When the (010) surface of FePt3Ga (C2/c) (21.7 Å film) is calculated with hybrid DFT (HSE06), the density of electronic states g(E) within roughly 0.2 eV on either side of the Fermi level is 0.337 states/eV per atom, the spin polarization near the Fermi level is -18.95 % and the highest spin moment of any atom is 3.680 Bohr magnetons.
We ran DFT (r2SCAN) on the (10$\bar{1}$0) surface plane of Rh$_{3}$IrMg$_{4}$ (No. 166) (6.3 Å slab) and found that its average nearest-neighbor distance ⟨d$_{NN}$⟩ is 2.589 Å, its slab thickness between the outermost nuclei is 5.779 Å and its shortest interatomic contact is 2.416 Å.
We ran DFT-LDA on the (100) surface plane of Ga$_{2}$Ni$_{2}$Ca (No. 139) (4.1 Å slab) and found that its E$_{vac}$ − E$_{F}$ is 3.1 eV.
We ran hybrid DFT (HSE06) on Sn substituting for Ca in CaGe$_{2}$O$_{5}$ (No. 55) (site fraction 1/4) and found that its energy of substitution is 5.9 eV.
We ran DFT (r2SCAN) on the (101) surface of Au5Ag4Zn (P4/mmm) (11.4 Å film) (remark: doubtful) and found that its density of electronic states g(E) within roughly 0.2 eV on either side of the Fermi level is 0.309 states/eV per atom.
We ran hybrid DFT (HSE06) on a neutral B antisite on the P site (site 2 of 6) in AlGaBP$_{3}$ (No. 156) (vs. pure elements, 48 atoms/cell) (remark: doubtful: it includes the strain energy of another functional's geometry) and found that its E$_{f}$ is 3.2 eV.
When Ga$_{2}$AlPAs$_{2}$ (No. 12) is calculated with DFT (PBEsol), the shear sound speed (polycrystalline) is 2.274 km s⁻¹ and the Θ$_{D}$ (elastic) is 291.8 K.
In experiments on IrTe2 (P-3m1), the work function is 5.3 eV (single crystal, (001) face, 298 K, photoemission secondary-electron edge). When the (001) surface plane of low-temperature triclinic IrTe$_{2}$ (8.5 Å slab) is calculated with optB88-vdW, the E$_{vac}$ − E$_{F}$ is 5.1 eV.
Experimentally, In2Te3 (F-43m) has a volume of 35.18 Å³/atom (diffraction). When In$_{2}$Te$_{3}$ (No. 12) is calculated with HSE06+D3, the volume per atom is 36 Å^3/atom.
When Br substituting for S (2-fold site) in FeRbS$_{2}$ (No. 12) (site fraction 1/20) is calculated with hybrid DFT (HSE06) (remark: doubtful), the theoretical widest band gap in the vicinity of the Fermi level is 1.697 eV and the theoretical energy of the lowest unoccupied state relative to the highest occupied state is 1.697 eV.
We ran DFT (r2SCAN) on SrMg2O3 (Immm) and found that its isotropic shear modulus μ (Hill approximation) is 77.47 GPa, its Hill-averaged Young's modulus is 192.6 GPa, its Hill-averaged Poisson ratio is 0.243, its longitudinal sound speed in the polycrystalline material is 7.390 km s⁻¹, its shear sound speed (polycrystalline) is 4.304 km s⁻¹ and its Θ$_{D}$ (elastic) is 617.6 K.
We ran r2SCAN+rVV10 on the (11$\bar{2}$0) surface plane of IrRuMoO$_{6}$ (No. 156) (6.9 Å slab) (remark: doubtful) and found that its E$_{vac}$ − E$_{F}$ is 5.0 eV.
When SrBa$_{2}$Ge$_{6}$ (No. 71) is calculated with DFT (PBEsol), the density of electronic states g(E) within roughly 0.4 eV on either side of the Fermi level is 0.341 states/eV per atom.
We ran DFT (r2SCAN) on Ge substituting for In in InPt$_{2}$MgBa (No. 119) (site fraction 1/5) and found that its density of electronic states g(E) within roughly 0.4 eV on either side of the Fermi level is 0.460 states/eV per atom.
We ran PET-MAD-S 1.6 (machine-learned potential) on Pt$_{6}$Y$_{2}$P (No. 12) and found that its E$_{form}$ is -1.1 eV per atom.
When N substituting for O (site 6 of 8) in TiWHf$_{2}$O$_{8}$ (No. 6) (site fraction 1/16) is calculated with DFT (r2SCAN) (remark: doubtful), the density of electronic states g(E) within roughly 0.4 eV on either side of the Fermi level is 0.189 states/eV per atom, the spin polarization near the Fermi level is 59.44 % and the total magnetic moment per cell is 1 Bohr magnetons.
We ran hybrid DFT (HSE06) on Ga$_{4}$Co$_{3}$Fe (No. 123) (remark: doubtful) and found that its bulk modulus B is 111 GPa.
We ran DFT (r2SCAN) on the (10$\bar{1}$0) surface plane of Ni$_{5}$Pd (No. 164) (4.4 Å slab) and found that its E$_{vac}$ − E$_{F}$ is 4.6 eV.
We ran DFT (PBEsol) on Y6Pd3In23Sn (P2/m) and found that its density of electronic states g(E) within roughly 0.4 eV on either side of the Fermi level is 0.377 states/eV per atom.
When a 2D sheet of MoTaSe$_{4}$ (No. 51) (number of layers: 4) is calculated with r2SCAN+rVV10+SOC, the E$_{vac}$ − E$_{F}$ is 5.6 eV.
We ran DFT (r2SCAN) on Mn substituting for W in 2H-WTe$_{2}$ (site fraction 1/8) and found that its total magnetic moment per cell is 1 Bohr magnetons and its highest spin moment of any atom is 3.453 Bohr magnetons.
When the (010) surface plane of In$_{3}$BAs$_{2}$Sb$_{2}$ (No. 8) (8.4 Å slab) is calculated with DFT (r2SCAN), the ionisation energy is 4.9 eV.
We ran DFT (r2SCAN) on the (110) surface plane of Sc$_{3}$Y$_{2}$ (No. 139) (9.5 Å slab) and found that its E$_{vac}$ − E$_{F}$ is 2.8 eV.
We ran MS-PBEl on a neutral native Ta interstitial in W$_{2}$NbTa$_{3}$C$_{3}$ (No. 156) (calculated in a cell of 36 atoms) and found that its density of electronic states g(E) within roughly 0.4 eV on either side of the Fermi level is 0.369 states/eV per atom.